DFT results

compound & symmetry & case & experiment & functional & remark & result \\
\hline
VTaC$_2$(1 1 0) slab & P4/mmm & 6.5 Å thick film & - & DFT (PBE) & - & ⟨d$_{NN}$⟩ 2.101 Å; vertical distance between the film's topmost and bottommost nuclei 4.501 Å; min. internuclear distance 1.985 Å \\
GeSiC2 & P63mc & neutral O interstitial, 32-atom cell, from the pure elements & - & MACE-MPA-0 (machine-learned potential) & - & formation energy E$_f$ 1.2 eV \\
ScSbSe$_2$Te & R3m & 2D slab, layer count 1 & - & PBE+D3(BJ) & - & ⟨d$_{NN}$⟩ 2.800 Å; out-of-plane distance between the outermost atoms 6.679 Å; lattice constant a 4.005 Å \\
HfZrN$_2$ & Pmmn & - & - & DFT (PBE) & - & density of states within about 0.2 eV of the Fermi energy 0.241 states/eV per atom; shear modulus (VRH average) 154.7 GPa; Hill Young's modulus E$_H$ 385.2 GPa; polycrystalline Poisson's ratio ν (Hill average) 0.245; longitudinal acoustic velocity (polycrystalline average) 6.657 km/s; shear sound speed (polycrystalline) 3.869 km/s \\
SnHfO4 & I41md & (110) surface, 9.7 Å film & - & revTPSS & - & calculated smallest valence-to-conduction band gap at the same k-point 2.614 eV \\
Co$_2$ZrSi$_2$(1 0 0) slab & I4/mmm & 5.6 Å thick film & - & DFT (LDA) & - & density of states within about 0.2 eV of the Fermi energy 1.056 states/eV per atom \\
In$_3$AlP$_4$ & R3m & zinc replacing aluminum, on 1 of 4 sublattice sites & - & DFT (r2SCAN) & doubtful: it includes the strain energy of another functional's geometry & energy of substitution 1.5 eV \\
InGaN$_2$ & - & thin (010)-oriented layer, about 12 Å thick, orientation given in the ordered crystal's axes, with yttrium in place of the outermost indium & - & HSE06@PBE & - & calculated energy gap 1.7 eV \\
3R-calcium disilicide & - & - & CaSi2 (P-3m1): volume = 22.25 Å³/atom (diffraction) & vdW-DF & - & atomic volume 23 A^3/atom \\
Sb$_2$O$_2$BrI & P4mm & 2D slab, 2-layer & - & PBE+D3(BJ) & - & cleaving energy 0.3 J/m2 \\
HfPtSe$_3$Te & Pm & 2D slab, layer count 1 & - & PBE+D3(BJ) & - & ⟨d$_{NN}$⟩ 2.589 Å; out-of-plane distance between the outermost atoms 3.766 Å; lattice constant a 3.740 Å; lattice constant b 12.32 Å \\
InAlNSb & P3m1 & (11-20) surface, 9.7 Å film & - & PET-OMAD-S (machine-learned potential) & - & specific surface energy 0.2 J/m2 \\